{"formula": "orthorhombic UFeB₄", "sg": "Cmmm, #65", "xc": "r²SCAN", "largest local moment [Bohr magnetons]": 1.83, "volume magnetization μ_0M [T]": 0.00, "abs((N_↑ − N_↓)/(N_↑ + N_↓)) at E_F [%]": 0.0, "magnetic energy difference ΔE = E_other − E_FM (lowest-energy other order) [meV per magnetic atom]": -5}
{"formula": "Co2NiGa3", "sg": "R3m", "xc": "r²SCAN", "remark": "the magnetic order is undecided", "largest local moment [Bohr magnetons]": 2.15, "volume magnetization μ_0M [T]": 0.00, "abs((N_↑ − N_↓)/(N_↑ + N_↓)) at E_F [%]": 0.0, "magnetic energy difference ΔE = E_other − E_FM (lowest-energy other order) [meV per magnetic atom]": -1}
{"formula": "NiAs-type FeSb", "sg": "P63/mmc", "xc": "r²SCAN", "largest local moment [Bohr magnetons]": 2.51, "volume magnetization μ_0M [T]": 0.00, "abs((N_↑ − N_↓)/(N_↑ + N_↓)) at E_F [%]": 0.0, "magnetic energy difference ΔE = E_other − E_FM (lowest-energy other order) [meV per magnetic atom]": -135}
{"formula": "hexagonal Ta₂VB₆", "sg": "P6/mmm, #191", "xc": "r²SCAN", "remark": "the magnetic order is undecided", "largest local moment [Bohr magnetons]": 1.11, "volume magnetization μ_0M [T]": 0.18, "abs((N_↑ − N_↓)/(N_↑ + N_↓)) at E_F [%]": 21, "magnetic energy difference ΔE = E_other − E_FM (lowest-energy other order) [meV per magnetic atom]": 3}
{"formula": "orthorhombic CrVO₅", "sg": "Pmn2₁, #31", "xc": "r2SCAN+U", "remark": "the magnetic order is undecided", "largest local moment [Bohr magnetons]": 0.80, "volume magnetization μ_0M [T]": 0.13, "magnetic energy difference ΔE = E_other − E_FM (lowest-energy other order) [meV per magnetic atom]": 0.0}
{"formula": "Sr2Mn2O5", "sg": "Pbam", "xc": "r2SCANh", "largest local moment [Bohr magnetons]": 3.13, "volume magnetization μ_0M [T]": 0.00, "magnetic energy difference ΔE = E_other − E_FM (lowest-energy other order) [meV per magnetic atom]": -78, "lab value": "ordered moment 3.44 μB (for Mn, 20 K, neutron powder diffraction)"}
{"formula": "YBCl", "sg": "P-3m1", "xc": "r2SCAN+rVV10", "largest local moment [Bohr magnetons]": 0.05, "volume magnetization μ_0M [T]": 0.03, "abs((N_↑ − N_↓)/(N_↑ + N_↓)) at E_F [%]": 10}
{"formula": "tetragonal PrFeSi₃", "sg": "I4mm, #107", "xc": "r²SCAN", "remark": "4f moments left out", "largest local moment [Bohr magnetons]": 0.21, "volume magnetization μ_0M [T]": 0.02, "abs((N_↑ − N_↓)/(N_↑ + N_↓)) at E_F [%]": 8}
{"formula": "rhombohedral Tb₂Al₃C₃H₂", "sg": "R3m, #160", "xc": "r²SCAN", "remark": "4f moments left out", "largest local moment [Bohr magnetons]": 0.04, "volume magnetization μ_0M [T]": 0.04, "abs((N_↑ − N_↓)/(N_↑ + N_↓)) at E_F [%]": 52}
{"formula": "orthorhombic vanadium(II) sulfide", "sg": "Pmmn, #59", "xc": "r2SCAN+rVV10", "largest local moment [Bohr magnetons]": 2.31, "volume magnetization μ_0M [T]": 0.00, "magnetic energy difference ΔE = E_other − E_FM (lowest-energy other order) [meV per magnetic atom]": -263}
{"formula": "orthorhombic LaRu₂P", "sg": "Cmcm, #63", "xc": "r²SCAN", "remark": "the magnetic order is undecided", "largest local moment [Bohr magnetons]": 0.32, "magnetic energy difference ΔE = E_other − E_FM (lowest-energy other order) [meV per magnetic atom]": -4}
{"formula": "PaIr3B2", "sg": "C2/m", "xc": "r²SCAN", "largest local moment [Bohr magnetons]": 0.46, "volume magnetization μ_0M [T]": 0.00, "abs((N_↑ − N_↓)/(N_↑ + N_↓)) at E_F [%]": 0.0, "magnetic energy difference ΔE = E_other − E_FM (lowest-energy other order) [meV per magnetic atom]": -1016}
{"formula": "orthorhombic chromium(III) oxide chloride", "sg": "Pmmn, #59", "xc": "r2SCAN+rVV10", "remark": "the magnetic order is undecided", "largest local moment [Bohr magnetons]": 2.44, "volume magnetization μ_0M [T]": 0.74, "magnetic energy difference ΔE = E_other − E_FM (lowest-energy other order) [meV per magnetic atom]": 0.0}
{"formula": "monoclinic NiCo₂Se₄", "xc": "r²SCAN", "largest local moment [Bohr magnetons]": 0.93, "volume magnetization μ_0M [T]": 0.00, "abs((N_↑ − N_↓)/(N_↑ + N_↓)) at E_F [%]": 0.0, "magnetic energy difference ΔE = E_other − E_FM (lowest-energy other order) [meV per magnetic atom]": -41}
{"formula": "tetragonal LaCoSi", "sg": "P4/nmm, #129", "xc": "r²SCAN", "largest local moment [Bohr magnetons]": 0.84, "volume magnetization μ_0M [T]": 0.00, "abs((N_↑ − N_↓)/(N_↑ + N_↓)) at E_F [%]": 0.0, "magnetic energy difference ΔE = E_other − E_FM (lowest-energy other order) [meV per magnetic atom]": -4}
{"formula": "Cu2Sb-type dimanganese antimonide", "xc": "r²SCAN", "remark": "the magnetic order is undecided", "largest local moment [Bohr magnetons]": 4.24, "volume magnetization μ_0M [T]": 0.18, "abs((N_↑ − N_↓)/(N_↑ + N_↓)) at E_F [%]": 52, "magnetic energy difference ΔE = E_other − E_FM (lowest-energy other order) [meV per magnetic atom]": -70, "lab value": "ordered moment 3.87 μB (single crystal, for Mn, single-crystal neutron diffraction extrapolated to 0 K), saturation magnetisation 0.29 T (293 K)"}